Calculated properties

With EDIP (force field), we obtain for 21R-CSi ((11$\bar{2}$0) in-plane biaxial strain of +1%) a volume of 10.5 Å³ per atom. Experiment gives unstrained CSi (P3m1) a volume of 10.35 Å³/atom (diffraction).
Calculations on B2 CoSi with DFT (PBEsol) yield a magnetic moment of 0.23 μB per atom.
Calculations on CdY (Pm$\bar{3}$m) with DFT-LDA yield a density of states within about 0.2 eV of the Fermi level of 1.213 states/eV per atom and a mean Fermi velocity of 2.788 10⁵ m/s.
Calculations on Hf3CrN4 (Pm-3m) with DFT (PBEsol) yield a volume of 11.0 Å³ per atom.
With PET-OMAD-S (machine-learned potential), we obtain for Ag$_{3}$AsP$_{2}$Pb$_{3}$ (P$\bar{6}$) a volume of 21.2 Å³ per atom.
Calculations on CoFe$_{3}$Ni$_{2}$ (P3m1) with PET-OMat-S (machine-learned potential) yield an elastic constant C44 of 83.23 GPa, a Poisson's ratio (Hill average) of -0.011, a longitudinal speed of sound in a polycrystal of 4.614 km/s, a transverse speed of sound in a polycrystal of 3.280 km/s and an elastic Debye temperature of 482.2 K.
Calculations on As$_{2}$In$_{3}$Sb (P3m1) (+0.75% strain applied along the [11$\bar{2}$0] axis) with PET-OMat-S (machine-learned potential) yield an energy relative to the unstrained cell of 0.237 meV/atom and a uniaxial stress, positive in tension of 0.358 GPa.
Calculations on Cr$_{2}$Ge$_{6}$Ti (C222) ((001) in-plane biaxial strain of -3%) with PET-OMat-S (machine-learned potential) yield a volume of 14.2 Å³ per atom.
With SevenNet-l3i5 (machine-learned potential), we obtain for AgSeTe$_{2}$ (I4/mmm) (-1.5% strain applied along the [001] axis) a volume of 26.3 Å³ per atom.
With DFT-LDA, we obtain for FeO$_{6}$Pb$_{2}$Ta (Pmma) (remark: not the ground state; doubtful) a density of states within about 0.4 eV of the Fermi level of 0.224 states/eV per atom and a spin polarisation near the Fermi level of -45.70 %.
Calculations on trigonal F$_{6}$GeK$_{2}$ (+0.75% strain applied along the [0001] axis) with DFT (PBEsol) yield a volume of 14.2 Å³ per atom. Measurements on unstrained F6GeK2 (P-3m1) find a volume of 14.13 Å³/atom (diffraction).
Calculations on O$_{5}$Ta$_{2}$ (I4/mmm) with DFT (PBE) yield a calculated band gap of 1.65 eV. Experiment gives O5Ta2 (orthorhombic) a band gap of 4.1 eV.
With SevenNet-l3i5 (machine-learned potential), we obtain for N$_{6}$TiZr$_{5}$ (P$\bar{3}$m1) (remark: without LO-TO splitting) a highest zone-center phonon of 555 cm⁻¹.
With SevenNet-l3i5 (machine-learned potential), we obtain for AlLiNi$_{4}$Se$_{8}$ (F$\bar{4}$3m) a formation energy of -0.40 eV per atom.
Calculations on chalcopyrite MgSiN2 (I-42d) (-0.5% uniaxial strain along [001]) with DFT (PBEsol) yield an electron effective mass of 0.42 electron masses.
Calculations on BiNaO$_{6}$SnTi (R3) (-1% strain applied along the [11$\bar{2}$0] axis) with DFT (PBEsol) yield a calculated band gap of 2.29 eV.
With AM05, we obtain for half-Heusler GeHfPt (F$\bar{4}$3m) (remark: without LO-TO splitting) a highest zone-center phonon of 179 cm⁻¹.
With rSCAN, we obtain for Ni2InSn (Fm-3m) a density of states within about 0.2 eV of the Fermi level of 0.309 states/eV per atom and a mean Fermi velocity of 8.556 10⁵ m/s.
With DFT-LDA, we obtain for Pt2CoPdSi8 (R-3m) a density of states within about 0.4 eV of the Fermi level of 0.226 states/eV per atom.
Calculations on Bi$_{2}$GaIn (P$\bar{4}$m2) with PET-MAD-S 1.6 (machine-learned potential) yield a volume of 35.2 Å³ per atom.
With DFT (PBEsol), we obtain for CoFe$_{2}$Ni (P4/mmm) a formation energy of 0.01 eV per atom.
With DFT-LDA, we obtain for CGe$_{4}$Si$_{5}$ (Imm2) (remark: doubtful) a shear modulus (Hill average) of 71.09 GPa, a Young's modulus (Hill average) of 172.0 GPa, a Poisson's ratio (Hill average) of 0.210, a Vickers hardness (empirical estimate) of 10.73 GPa, a longitudinal speed of sound in a polycrystal of 6.880 km/s and a transverse speed of sound in a polycrystal of 4.169 km/s.
Calculations on Fe$_{3}$RuSi$_{4}$ (R3) with DFT (PBEsol) yield a volume of 11.3 Å³ per atom.
With r2SCAN meta-GGA, we obtain for Ga$_{5}$InP$_{6}$ (P3m1) a volume of 21.1 Å³ per atom.